Within DFT-PBE, GaAlSe3 in C2/m (+1% biaxial strain in the (001) plane) (remark: doubtful: the gap is so narrow that the bands may be crossed or inverted) is found to have a theoretical band gap E$_{g}$ of 0.0 eV.
Within DFT-PBEsol, MoNbN2 in P-6m2 (+3.38% shear strain between [0001] and [11-20]) is found to have a theoretical band gap E$_{g}$ of 0.0 eV.
ilmenite-type NaNbO3 in R-3 was studied in HSE06@PBE, where its theoretical band gap E$_{g}$ equals 6.0 eV. In experiments on NaNbO3 (perovskite, Pbcm), the band gap is 3.3 eV.
Within rSCAN, IrNiSi2 in Pmn21 (-3% biaxial strain in the (001) plane) is found to have a theoretical band gap E$_{g}$ of 0.0 eV.
GeSi$_{5}$ in P3m1, no. 156 (at 3 GPa) was studied in GW (G0W0@PBE), where its theoretical band gap E$_{g}$ equals 0.9 eV.
Ga3Al3As5P in P3m1 was studied in HSE03, where its theoretical band gap E$_{g}$ equals 1.4 eV.
ferroelectric lithium niobate was studied in DFT-PBE, where its theoretical band gap E$_{g}$ equals 3.5 eV. Experiment gives it a band gap of 4.0 eV (approximate value).
MoInCsS$_{4}$ in F$\bar{4}$3m, no. 216 was studied in DFT-PBEsol, where its theoretical band gap E$_{g}$ equals 0.8 eV.
Within DFT (LDA), potassium titanium selenide (K4TiSe4) in P-43m, cubic is found to have a theoretical band gap E$_{g}$ of 2.0 eV.
Ba2AgAuP2 in P-6m2 was studied in DFT (r2SCAN), where its theoretical band gap E$_{g}$ equals 0.0 eV.
ZnHgCd$_{2}$Te$_{4}$ in P3m1, no. 156 was studied in PBE0@PBE, where its theoretical band gap E$_{g}$ equals 1.7 eV.
VAuC$_{2}$O$_{6}$ in R$\bar{3}$, no. 148 was studied in WC, where its theoretical band gap E$_{g}$ equals 0.0 eV.
Zn$_{2}$MgO$_{3}$ in P3m1, no. 156 (at 4 GPa) was studied in GW (G0W0@PBE), where its theoretical band gap E$_{g}$ equals 2.8 eV. In the lab, Zn2MgO3 (alloy, P63mc) shows a band gap of 3.99 eV (film, optical transmission).
Within PBE0, Al$_{3}$P$_{2}$As in P3m1, no. 156 (+6.75% shear strain between [1-100] and [11-20]) is found to have a theoretical band gap E$_{g}$ of 2.3 eV.
CuScCl4 in P2/m was studied in DFT (r2SCAN), where its theoretical band gap E$_{g}$ equals 0.6 eV.
Within HSE03, rock salt sodium fluoride is found to have a theoretical band gap E$_{g}$ of 8.6 eV. Experimentally, it has a band gap of 11.6 eV (NaCl structure).
HgCd$_{2}$Mg$_{2}$S$_{5}$ in P3m1, no. 156 was studied in DFT-PBE, where its theoretical band gap E$_{g}$ equals 0.7 eV.
Within r²SCAN+rVV10, Sn$_{4}$Si$_{4}$C$_{5}$Ge$_{3}$ in P3m1, no. 156 (at 3 GPa) is found to have a theoretical band gap E$_{g}$ of 0.0 eV.
In$_{2}$PSb in P$\bar{4}$m2, no. 115 (P-4m2 order with 50% unlike pairs) was studied in DFT-PBE, where its theoretical band gap E$_{g}$ equals 0.0 eV.
CsRbI8 in Pc was studied in DFT-PBE, where its theoretical band gap E$_{g}$ equals 1.7 eV.
Within DFT-PBEsol, Sn$_{2}$AuCo$_{5}$ in Amm2, no. 38 (on the lattice of Pd5AuSn2) is found to have a theoretical band gap E$_{g}$ of 0.0 eV.
Within PW91, Al$_{2}$ScYN$_{4}$ in Pmm2, no. 25 (-3% biaxial strain in the (001) plane) is found to have a theoretical band gap E$_{g}$ of 0.6 eV.
Within HSE06@PBE, Y$_{3}$GeN$_{3}$O$_{2}$ in Fmm2, no. 42 (-0.75% biaxial strain in the (001) plane) is found to have a theoretical band gap E$_{g}$ of 3.5 eV.
Within DFT (LDA), Zr6Al2CO in C2/m (-1.2% biaxial strain in the (001) plane) is found to have a theoretical band gap E$_{g}$ of 0.0 eV.